{"compound": "MgZn₄CdO₆", "space_group": "C2", "method": "GGA-PBEsol", "mean distance from Zn to its 4 nearest neighbours [Å]": 1.980, "mean distance from Cd to its 4 nearest neighbours [Å]": 2.180}
{"compound": "cubic perovskite barium titanium oxide", "method": "GGA-PBEsol", "volume [Å³/atom]": 12.5, "experimental value": "volume = 12.86 Å³/atom (diffraction)"}
{"compound": "V₅S₄", "space_group": "I4/m", "system": "nitrogen-for-sulfur substitution, 1 in 12", "method": "PET-OMat-S (machine-learned potential)", "substitution energy [eV]": 0.77}
{"compound": "(110) chromium disilicide surface", "space_group": "I4/mmm", "system": "6.5 Å film", "method": "r²SCAN", "remark": "doubtful", "work function [eV]": 4.27, "experimental value": "CrSi2 (C40, P6222): work function = 3.9 eV"}
{"compound": "Ti₄NbRu₅", "space_group": "P4/m", "system": "tantalum-for-titanium substitution, 1 in 12", "method": "GGA-PBEsol", "lattice constant a [Å]": 6.866, "lattice constant c [Å]": 3.074, "mean distance from the doped site to its 8 nearest neighbours [Å]": 2.669, "change in volume per atom [%]": 0.635}
{"compound": "magnesia", "space_group": "P4/mmm", "method": "HSE06@PBE", "calculated band gap [eV]": 3.35, "experimental value": "MgO (rock-salt, Fm-3m): band gap = 7.8 eV (approximate)"}
{"compound": "(112̄0) GaAl₂PAs₂ surface", "space_group": "P3m1", "system": "7.9 Å film", "method": "PBE+D3(BJ)", "remark": "doubtful: it includes the strain energy of another functional's geometry", "surface energy [J/m2]": 0.94}
{"compound": "rock-salt muriate of potash", "method": "GGA-PBEsol", "lattice constant a [Å]": 6.244, "density [g/cm³]": 2.034, "mean distance to the nearest neighbour [Å]": 3.122, "mean distance from Cl to its 6 nearest neighbours [Å]": 3.122, "experimental value": "a = 6.3 Å (298 K), density = 1.99 g/cm³ (300 K)"}
{"compound": "(111) β-cobalt metal surface", "system": "12.0 Å film", "method": "GGA-PBE", "work function [eV]": 5.06, "experimental value": "Co (fcc, Fm-3m): work function = 5 eV"}
{"compound": "(100) IrCuAl₄ surface", "space_group": "I422", "system": "12.1 Å film", "method": "LDA", "density of states within about 0.2 eV of the Fermi level [states/eV per atom]": 0.408}
{"compound": "HfZr₃O₈", "space_group": "P1", "method": "GGA-PBEsol", "mean distance from Zr to its 7 nearest neighbours [Å]": 2.152}
{"compound": "(010) Ge₅STe₄ surface", "space_group": "Cm", "system": "6.1 Å film", "method": "GGA-PBEsol", "remark": "doubtful", "calculated smallest direct gap [eV]": 0.380}
{"compound": "Al6AsP5", "space_group": "P31m", "method": "SevenNet-l3i5 (machine-learned potential)", "volume [Å³/atom]": 21.2}
{"compound": "(100) Sr₂ZrTiO₆ surface", "space_group": "I4/m", "system": "8.5 Å film", "method": "GGA-PBE", "ionization energy [eV]": 5.95}
{"compound": "rhombohedral bismuth triselenide", "space_group": "R3̄m", "system": "2D form, 1 layer", "method": "PBE+D3", "ionization energy [eV]": 5.92}
{"compound": "alpha-SnO", "space_group": "P4/nmm", "system": "sheet, 2 layers", "method": "PBE+D3", "ionization energy [eV]": 4.50, "experimental value": "SnO (P4/nmm): ionisation energy = 4.65 eV (film, p-type, measured in air, photoelectron spectroscopy in air)"}